First-principles data

tetragonal Ti15AlO32 [I-4m2] by DFT-r2SCAN -> V/N 11 A^3/atom
orthorhombic MnCuO2 [Cmcm] by r2SCAN+U -> V/N 12 A^3/atom [observed: MnCuO2 (C2/m): volume = 11.38 Å³/atom (diffraction)]
Li2Ba2AgAsTe2 [P-3m1] by r2SCAN+rVV10 -> V/N 29 A^3/atom
cubic ZrHf3CN3 [Pm-3m] by DFT-r2SCAN -> V/N 12 A^3/atom
Sr2Si5N8 [Cc] by r2SCAN+rVV10 -> V/N 12 A^3/atom
rhombohedral SrBa3Te2Se2 [R-3m] by r2SCAN+rVV10 -> V/N 38 A^3/atom
tetragonal SnIrTa [P42/mmc] by DFT-r2SCAN -> V/N 20 A^3/atom
TiRuTe [F-43m] by DFT-PBEsol -> V/N 19 A^3/atom
hexagonal Au3CuY3CaSi4 [P-6m2] by DFT-r2SCAN -> V/N 21 A^3/atom
W9InAs2 [P4/mmm] by DFT-r2SCAN -> V/N 17 A^3/atom
Ti4GeSi7 [I212121] by DFT-r2SCAN -> V/N 14 A^3/atom
monoclinic SiSeS [P21/c] by r2SCAN+rVV10 -> V/N 25 A^3/atom
tetragonal VInHg4Rb8Si2Te16 [P-42m] by r2SCAN+rVV10 -> V/N 35 A^3/atom
rhombohedral Cd2Li5N3 [R-3m] by DFT-r2SCAN -> V/N 12 A^3/atom
tetragonal AlCuMgLi [I-4m2] by DFT-r2SCAN -> V/N 15 A^3/atom
hexagonal Sc4As3Se [P-6m2] by DFT-r2SCAN -> V/N 21 A^3/atom
orthorhombic AlZnMn2Cs2As4 [C222] by DFT-r2SCAN -> V/N 27 A^3/atom
monoclinic AlCo2B2 [C2/m] by DFT-r2SCAN -> V/N 9 A^3/atom
tetragonal Al2BeSiN4 [I-4] by DFT-r2SCAN -> V/N 9 A^3/atom
Li2ZnSiSe4 [I-42m] by r2SCAN+rVV10 -> V/N 22 A^3/atom
triclinic Ti9Bi4O18 [P-1] by DFT-r2SCAN -> V/N 15 A^3/atom
orthorhombic PdZn8Ca7O16 [Pmn21] by r2SCANh -> V/N 12 A^3/atom
scheelite-type HfSiO4 [I41/a] by DFT-r2SCAN -> V/N 10 A^3/atom [observed: HfSiO4 (I41/amd): volume = 10.73 Å³/atom (diffraction)]
monoclinic Mo3Ni2O12 [C2/c] by r2SCAN+U -> V/N 16 A^3/atom
orthorhombic MgInO5P [Pnma] by r2SCAN+rVV10 -> V/N 12 A^3/atom
monoclinic In31IrSb32 [Cm] by r2SCAN+rVV10 -> V/N 34 A^3/atom
trigonal Ti8La7Sb8AsO48 [P3] by DFT-HSE06 -> V/N 14 A^3/atom
cubic VAg6Cl8 [Fm-3m] by r2SCAN+rVV10 -> V/N 22 A^3/atom
Y16Bi15Te17 [P-42m] by r2SCAN+rVV10 -> V/N 29 A^3/atom
cubic Au2TmEr [Fm-3m] by DFT-r2SCAN -> V/N 22 A^3/atom
orthorhombic Pd3RhCsTe2 [Amm2] by DFT-r2SCAN -> V/N 25 A^3/atom
KAg23Ni7InF48 [P-1] by r2SCAN+U -> V/N 14 A^3/atom